{"formula": "ScNi", "sg": "Pm-3m", "xc": "LDA", "lattice parameter a [Å]": 3.082, "measured": "a = 3.171 Å (polycrystal, X-ray diffraction)"}
{"formula": "C40 CrSi2", "sg": "P6222", "xc": "rVV10", "lattice parameter a [Å]": 4.419, "c lattice constant [Å]": 6.373, "measured": "a = 4.431, c = 6.364 Å (single crystal, XRD)"}
{"formula": "C54-titanium disilicide", "xc": "r2SCAN+D4", "lattice parameter a [Å]": 4.760, "unit-cell parameter b [Å]": 8.195, "c lattice constant [Å]": 8.501, "measured": "a = 4.8, b = 8.268, c = 8.552 Å (diffraction, on the paper's own axes)"}
{"formula": "A15 Zr3Au", "sg": "Pm-3n", "xc": "vdW-DF-cx", "lattice parameter a [Å]": 5.455, "measured": "a = 5.482 Å (A15)"}
{"formula": "Nb3Br8", "sg": "R-3m", "xc": "vdW-DF3-opt2", "lattice parameter a [Å]": 7.065, "c lattice constant [Å]": 38.571, "measured": "a = 7.08, c = 38.975 Å (β)"}
{"formula": "Cd4As2I3", "sg": "Pa-3", "xc": "r2SCAN", "lattice parameter a [Å]": 13.136, "measured": "a = 12.993 Å (single crystal, X-ray diffraction)"}
{"formula": "tetragonal thallium monoselenide", "xc": "HSE06", "lattice parameter a [Å]": 8.194, "c lattice constant [Å]": 7.074, "measured": "a = 8.02, c = 7 Å (TlSe type, normal conditions)"}
{"formula": "ZnIn2Te4", "sg": "I-4", "xc": "r2SCANh", "lattice parameter a [Å]": 6.200, "c lattice constant [Å]": 12.455, "measured": "a = 6.122, c = 12.24 Å (defect chalcopyrite, 298 K)"}